KNaCdO2 in C2/m was studied in B3LYP (remark: without LO-TO splitting), where its top zone-centre optical mode equals 460 cm^-1.
CrB4 in Immm ((001) biaxial strain, ε = -1.6%) was studied in HSE06 (remark: without LO-TO splitting), where its top zone-centre optical mode equals 1020 cm^-1.
Ga4NAs2P in P3m1 was studied in PET-MAD-S 1.6 (machine-learned potential) (remark: without LO-TO splitting), where its top zone-centre optical mode equals 597 cm^-1.
PdCu2 in C2/m (ε_[100] = +1.2%, uniaxial) was studied in PBEsol (remark: without LO-TO splitting), where its top zone-centre optical mode equals 248 cm^-1.
Within HISS+SOC, chalcopyrite CuGaS2 (ε_[110] = -1%, uniaxial) (remark: without LO-TO splitting) is found to have a top zone-centre optical mode of 383 cm^-1. In the lab, unstrained CuGaS2 (chalcopyrite, I-42d) shows a highest zone-centre phonon of 372 cm⁻¹ (Raman spectroscopy).
NiPt in Pm-3m (with the lattice vectors of NiAl) was studied in PBEsol (remark: without LO-TO splitting), where its top zone-centre optical mode equals 265 cm^-1.
Within MACE-MPA-0 (machine-learned potential), MoMnFeAl in P4mm (+2.4% biaxial strain in the (100) plane) (remark: without LO-TO splitting) is found to have a top zone-centre optical mode of 271 cm^-1.
Within PBEsol, CaMg2Ag2 in I4/mmm (remark: without LO-TO splitting) is found to have a top zone-centre optical mode of 278 cm^-1.
Within PBEsol, AlBAs2 in P-4m2 ((001) biaxial strain, ε = +0.75%) (remark: without LO-TO splitting) is found to have a top zone-centre optical mode of 614 cm^-1.
Ba2LaAsO6 in C2/m was studied in r²SCAN+D3(BJ)-ATM (remark: without LO-TO splitting), where its top zone-centre optical mode equals 745 cm^-1.
Sc2AlTl in Fm-3m was studied in PET-OMat-S (machine-learned potential) (remark: without LO-TO splitting), where its top zone-centre optical mode equals 229 cm^-1.
In2GaAlP4 in Cm (-3.6% biaxial strain in the (100) plane) was studied in r²SCAN+D4 (remark: without LO-TO splitting), where its top zone-centre optical mode equals 447 cm^-1.
Cu8PdPt in P4/m was studied in PBEsol (remark: without LO-TO splitting), where its top zone-centre optical mode equals 244 cm^-1.
Within HSE06, Cd3SnS3Te in R3m (with the lattice vectors of Cd3ZnS3Te) (remark: without LO-TO splitting) is found to have a top zone-centre optical mode of 294 cm^-1.
rutile-type RuO2 ((001) biaxial strain, ε = -2.25%) was studied in HSE06 (remark: without LO-TO splitting), where its top zone-centre optical mode equals 782 cm^-1. As measured, unstrained RuO2 (rutile, P42/mnm) has a highest zone-centre phonon of 716 cm⁻¹ (single crystal, B2g, highest of Raman-active modes only, Raman scattering).
Within Stillinger-Weber (force field), HgCd4STe4 in R3m (remark: without LO-TO splitting) is found to have a top zone-centre optical mode of 331 cm^-1.